DFT results

r²SCAN run on BeGeO4Sr (space group Cc, no. 9) finished: V/N = 12.7 Å³/atom
r²SCAN run on WP8O14 (space group R-3m) finished: V/N = 13.3 Å³/atom
r²SCAN run on AlGa2P3 (space group P3m1, no. 156) finished: V/N = 20.4 Å³/atom
r2SCAN+U run on Ba2IrNiO6 (space group I4/mmm, no. 139) finished: V/N = 13.1 Å³/atom
r²SCAN run on Al3Cu (space group Pmm2, no. 25), treated as non-magnetic finished: V/N = 14.7 Å³/atom
HSE run on O3ScTl (space group R-3, no. 148) finished: V/N = 12.8 Å³/atom
r²SCAN run on HfNSc3 (space group P3m1, no. 156) finished: V/N = 19.3 Å³/atom
r²SCAN run on ordered Hf0.5Ti0.5O2 (space group C2, no. 5) finished: V/N = 12.7 Å³/atom
r²SCAN run on LaPd4Te2 (space group P4_2/mnm, no. 136) finished: V/N = 20.3 Å³/atom
r²SCAN run on Ga2GeLa6 (space group P-62m, no. 189) finished: V/N = 30.8 Å³/atom
r2SCAN+rVV10 run on Rb2BiSb (space group P212121) finished: V/N = 43.5 Å³/atom
r2SCAN+rVV10 run on tantalum trisulfide (TaS3) (space group C2/m, no. 12) finished: V/N = 19.1 Å³/atom; vs expt.: TaS3 (P21/m): volume = 18.56 Å³/atom (diffraction)
r²SCAN run on CsAuSn15Te15 (space group P1) finished: V/N = 33.6 Å³/atom
r²SCAN run on BaSi2Te5 (space group Fd-3m, no. 227) finished: V/N = 37.4 Å³/atom
vdW-DF3-opt2 run on AsP (space group Pnma, no. 62) finished: V/N = 21.9 Å³/atom
DFT-LDA run on AgCo4Sb12 (space group Im-3, no. 204) finished: V/N = 21.0 Å³/atom